First-principles data

Crystal & Space group & Case & Method & Remark & Volume [A^3/atom] & experimental value \\
\hline
antimony selenoiodide (SbSeI) & Pnma, #62 & uniaxial strain ∥ [100]: +1% & PBE+D3(BJ) & - & 31 & unstrained SbSeI (Pnma): volume = 31.15 Å³/atom (diffraction) \\
ZrCd2 & I4/mmm, #139 & +3% equibiaxial strain in (001) & PET-OMAD-S (machine-learned potential) & - & 21 & - \\
Cd2Sn2SeTe3 & P4/mmm, #123 & - & PBE & - & 29 & - \\
Cd3SnS2Te2 & P4/mmm, #123 & at 2 GPa & r2SCAN & - & 25 & - \\
Li2MgMn3O8 & R-3m, #166 & - & PET-OMat-S (machine-learned potential) & - & 10 & - \\
SnSi2C3 & P3m1 & - & rVV10 & - & 13 & - \\
Sn2SSe & Pmm2, #25 & uniaxial strain ∥ [001]: +1.5% & SevenNet-0 (machine-learned potential) & - & 27 & - \\
KScZr2O6 & Amm2, #38 & at 16 GPa & MACE-MPA-0 (machine-learned potential) & - & 13 & - \\
NbNi4 & I4/m & - & PBEsol & - & 12 & - \\
WTaS2Se2 & Pm, #6 & - & r²SCAN+D3(BJ) & - & 20 & - \\
B4PN3 & P-43m & - & r2SCAN & - & 7 & - \\
Y2In3Al2N7 & R3m, #160 & - & PBEsol & - & 12 & - \\
BeZnO2 & Pmn21, #31 & -1% equibiaxial strain in (001) & SevenNet-l3i5 (machine-learned potential) & - & 9 & - \\
KVSO6 & P212121, #19 & - & PET-OMAD-S (machine-learned potential) & - & 14 & - \\
Li7TaO6 & R3, #146 & uniaxial strain ∥ [1-100]: +0.75% & PET-OMat-S (machine-learned potential) & - & 9 & - \\
4H-BaMnO3 & P63/mmc & - & PET-OMat-S (machine-learned potential) & not the ground state & 13 & BaMnO3 (R-3m): volume = 12.93 Å³/atom (diffraction) \\
TaMnFe & Amm2, #38 & uniaxial strain ∥ [100]: -2% & PET-OMat-S (machine-learned potential) & - & 13 & - \\
sulfur (S) & P3121, #152 & - & PET-MAD-S 1.6+D3(BJ) (machine-learned potential) & - & 25 & S (Fddd): volume = 25.76 Å³/atom (298 K, diffraction) \\
GeSb2Se2Te2 & I-4m2, #119 & at 2 GPa & LDA & - & 26 & - \\
Al2SeS & R3m, #160 & +1.2% equibiaxial strain in (0001) & PBE+D4 & - & 23 & - \\
RbLaSn2O6 & P4/mmm & +0.75% biaxial strain in the (100) plane & MACE-MPA-0 (machine-learned potential) & - & 14 & - \\
CdZnO2 & R3m, #160 & - & LDA & - & 13 & - \\
Sc2InAlGaN5 & Cm & -1.5% biaxial strain in the (001) plane & SevenNet-0 (machine-learned potential) & - & 11 & - \\
hcp ruthenium & P63/mmc, #194 & +1.5% equibiaxial strain in (10-10) & EAM (force field) & - & 14 & unstrained Ru (P63/mmc): volume = 13.55 Å³/atom (diffraction) \\